First-principles data

Calculations on monoclinic RbKTa$_{2}$O$_{6}$ (Cm, monoclinic) with r²SCAN yield a volume per atom of 13.0 Å^3/atom. Calculations on rhombohedral Cs$_{2}$B$_{12}$Br$_{12}$ (R-3, rhombohedral) with HSE06 yield a theoretical E$_{g}$ of 3.90 eV. With r²SCAN+rVV10 with independent particles and HSE06's gap, at long wavelengths, we obtain for monoclinic NbSe$_{2}$Br$_{2}$ (C2/m, monoclinic) a static birefringence Δn (IPA) of 0.246 and an index of refraction n(λ → ∞) at the independent-particle level of 2.63. Calculations on Mg6GaPb2 (P-62m) with r²SCAN yield a total magnetic moment per atom of 0.00 Bohr magnetons per atom. With r²SCAN+rVV10, we obtain for rhombohedral calcium hexafluorosilicate (R-3, rhombohedral) a lowest optical phonon frequency at Γ of 122 1/cm and a highest phonon frequency at Γ with the non-analytical term correction of 848 1/cm. Calculations on orthorhombic NaNbN$_{2}$ (Pna2$_{1}$, orthorhombic) with DD-r²SCANH with spin-orbit coupling yield a theoretical E$_{g}$ of 3.73 eV. With r²SCAN, averaged at 300 K, we obtain for chalcopyrite AgFeSe$_{2}$ an average hole effective mass of 0.81 m_e. With r²SCAN+rVV10, we obtain for tetragonal MgMnGe (P4/nmm, tetragonal) a volume per atom of 17.3 Å^3/atom. In the lab, MgMnGe (P4/nmm) shows a volume of 17.21 Å³/atom (diffraction). With r²SCAN, quasi-harmonic to first order, we obtain for rhombohedral niobium diboride (R-3m, rhombohedral) a direction-averaged linear expansion coefficient α$_{L}$(300 K) computed with the r2SCAN functional of 4.9 ×10⁻⁶ K⁻¹, a linear thermal expansivity α averaged from 300 K to 1000 K using the r2SCAN meta-GGA of 6.5 ×10⁻⁶ K⁻¹, a Grüneisen γ (300 K, r²SCAN) of 1.45, a linear thermal expansion coefficient along the a axis at room temperature (r2SCAN) of 4.2 ×10⁻⁶ K⁻¹, an α$_{b}$ (300 K, r2SCAN) of 4.2 ×10⁻⁶ K⁻¹ and a coefficient of linear thermal expansion parallel to c at room temperature from DFT with the r2SCAN functional of 6.2 ×10⁻⁶ K⁻¹. As measured, NbB2 (P6/mmm) has a linear thermal expansion coefficient of 8 10⁻⁶/K, a linear thermal expansion coefficient of 5.51 10⁻⁶/K (polycrystal, in the basal plane, 298 to 1023 K, high-temperature X-ray diffraction) and a linear thermal expansion coefficient of 8.5 10⁻⁶/K (powder, along c, 300 K, high-temperature X-ray diffraction). Calculations on CuPt-type PdAg with PBEsol with the coupling to phonons yield a Sommerfeld coefficient of 2.69 mJ/(mol K²). Calculations on double perovskite strontium magnesium molybdate (I4/m, tetragonal) with r²SCAN+U yield a total magnetic moment per atom of 0.00 Bohr magnetons per atom. With DD-r²SCANH with spin-orbit coupling, we obtain for orthorhombic Ba$_{2}$ZrTiO$_{6}$ (Amm2, orthorhombic) a theoretical E$_{g}$ of 5.09 eV. In the lab, Ba2ZrTiO6 (alloy, Pm-3m) shows a band gap of 3.3 eV (diffuse reflectance).